Compound; Symmetry; System; Theory; Remark; Result; lab value
SnSi4C3Ge2; Cm, no. 8; Al substituting for Si (AlSi) (site 4 of 4), 1/12 substitution; GGA-PBEsol; -; density of states within about 0.4 eV of the Fermi energy 0.184 states/eV per atom; -
AuCu2Sn3; P-1; neutral Cu-on-Sn antisite (next to 2 Au and 4 Cu), 24-atom cell, from the pure elements; MACE-MPA-0 (machine-learned potential); -; formation energy 1.02 eV; -
Sn4S3Se; Pm; sheet, 1 layer; rev-vdW-DF2; doubtful; ionization energy 4.48 eV; -
AlLaO3; I4/mcm, no. 140; Pb substituting for Al (PbAl), 1/8 substitution; GGA-PBE; -; "computed width of the largest electronic gap close to E_F 2.498 eV; computed electronic gap between occupied and empty levels 0.132 eV"; undoped AlLaO3 (rhombohedral perovskite, R-3c): band gap 5.5 eV (single crystal, 300 K, VUV optical absorption)
AlGaLi2O4; C222_1, no. 20; Ti substituting for Al (TiAl), 12.5% Ti doping; GGA-PBEsol; -; highest spin moment of any atom 0.400 Bohr magnetons; -
Ti4S4TeSe3; P3m1, no. 156; atomically thin sheet, 1L; PBE+D3(BJ); -; formation energy -1.12 eV atom⁻¹; -
SiGe; C2/m, no. 12; -; LDA; -; computed E_g (direct) 0.646 eV; -
TaAlO4; C2/m, no. 12; -; HSE06@PBE; -; computed band gap 6.04 eV; -
SnGeO4; Cmmm, no. 65; (010) surface plane, 9.8 Å slab; GGA-PBEsol; -; EA 6.26 eV; -
pyrite-type SiAs2; Pa-3; Se substituting for As, 1 in 16; PET-OMAD-S (machine-learned potential); -; substitution energy E_sub -0.22 eV; -
MgS; P63mc; Cu substituting for Mg (site 1 of 2), 1 in 16; MACE-MPA-0 (machine-learned potential); -; substitution energy E_sub 2.91 eV; -
TiZrHfN3; Imm2, no. 44; (010) surface plane, 8.9 Å slab; r²SCAN; -; electron work function 2.16 eV; -
LiGaSSe; Pmn21; (100) surface, 9.7 Å film; HSE06@PBE; -; computed band gap 2.95 eV; -
AlIn2P2As; Cm, no. 8; (010) surface plane, 4.1 Å slab; SCAN; -; EA 3.57 eV; -
CsRbO2; Imm2; (100) surface, 6.3 Å film; PBE+D3; -; computed band gap 0.60 eV; -
rutile HfO2; -; (001) surface plane, 8.0 Å slab; RPBE; -; ionization energy 4.79 eV; -